Simulation summary

With SevenNet-0+D3(BJ) (machine-learned potential), we obtain for LaScBi2Al4O12 (P-42m) a highest zone-center phonon frequency of the computed cell of 797.5 cm⁻¹.

With DFT-PBEsol, we obtain for the (11-20) surface of MgFeO2 (R-3m) (4.4 Å film) a magnetic moment per atom of 0.94 μB per atom.

With DFT-PBE, we obtain for columbite-type stannic oxide (0 0 1) (5.3-Å-thick slab) a γ_surf of 1.22 J m⁻².

With DFT (LDA), we obtain for a sheet of CdZnCl4 (C2/m) (2 layers) an IP of 7.98 eV.

Calculations on TiGeO4 (1 0 0) (Pmn2_1) (5.8-Å-thick slab) with DFT-PBE yield a computed electronic band gap of 2.98 eV.

With PBE+D3(BJ), we obtain for rocksalt strontium sulphide (0 0 1) (12.0-Å-thick slab) an E_vac − E_CBM of 1.65 eV.

Calculations on CdZn2S3 (1 0 0) (I-4m2) (3.9-Å-thick slab) with PBE+U (remark: doubtful: it includes the strain energy of another functional's geometry) yield a γ_surf of 0.31 J m⁻².

Calculations on GeSiC (11-20) (P3m1) (9.9-Å-thick slab) with DFT (LDA) yield a vacuum work function of 4.65 eV.

With hybrid DFT (HSE06), we obtain for Zn3STe2 (1 0 0) (I-4m2) (4.2-Å-thick slab) an E_vac − E_CBM of 3.03 eV.

Calculations on a 2D form of NbSnPtSe5S with PET-MAD-S 1.6 (machine-learned potential) yield a ΔHf of -0.56 eV/atom.

Calculations on SiGe (1 0 0) (Pnma) (H-terminated 19.6 Å slab) with hybrid DFT (HSE06) yield an IP of 4.66 eV.

With SevenNet-0 (machine-learned potential), we obtain for ZrNb2Mn8Al (P3m1) a cell volume per atom of 13.3 Å^3/atom.

With DFT-PBEsol, we obtain for the (11-20) surface of WSiC2 (P3m1) (4.6 Å film) a DOS near EF (about ±0.2 eV) of 0.427 states/eV per atom.

Calculations on Pt3SSe5 (R3) with r2SCAN+D3(BJ) yield a DOS near EF (about ±0.4 eV) of 0.130 states/eV per atom.

With DFT-PBE, we obtain for the (110) surface of Ti3Pd5 (P4/mmm) (9.3 Å film) a computed electronic band gap of 0.00 eV.

Calculations on NdOI (P4/nmm) with PBE+D3(BJ) yield a magnetic moment per atom of 1.00 μB per atom.

Calculations on B substituting for C in Si2CGe (Pmn21) (25% B) with GFN1-xTB (tight binding) yield a DOS near EF (about ±0.4 eV) of 0.115 states/eV per atom.

With DFT-PBE, we obtain for the (11-20) surface of HfZrCN (P3m1) (4.8 Å film) a ⟨dNN⟩ of 2.128 angstrom, a z_max − z_min of the slab's atomic positions of 3.171 angstrom and a shortest interatomic contact of 2.063 angstrom.

With DFT-PBEsol, we obtain for CuBi2 (1 0 1) (I4/mcm) (6.6-Å-thick slab) a ⟨dNN⟩ of 2.712 angstrom, a z_max − z_min of the slab's atomic positions of 4.663 angstrom and a shortest interatomic contact of 2.601 angstrom.

With DFT-PBEsol, we obtain for Ge2Se3S (C2) an average bond length from Se to its 2 closest atoms of 2.373 angstrom and an average bond length from S to its 2 closest atoms of 2.241 angstrom.

Calculations on Ru2Pt (0 1 0) (Immm) (9.6-Å-thick slab) with LDA+SOC (remark: doubtful: it includes the strain energy of another functional's geometry) yield a γ_surf of 3.39 J m⁻².

Calculations on gamma-pentatantalum trisilicide with DFT-PBEsol yield a DOS near EF (about ±0.4 eV) of 0.632 states/eV per atom.

With MACE-MPA-0 (machine-learned potential), we obtain for LuAP (LuAlO3) (R32) a ΔHf of -3.37 eV/atom.

Calculations on moganite (silicon dioxide) with DFT (LDA) yield a computed minimum direct band gap of 5.909 eV. As measured, SiO2 (P42/mnm) has an optical gap of 8.75 eV (single crystal, 290 K, optical absorption threshold).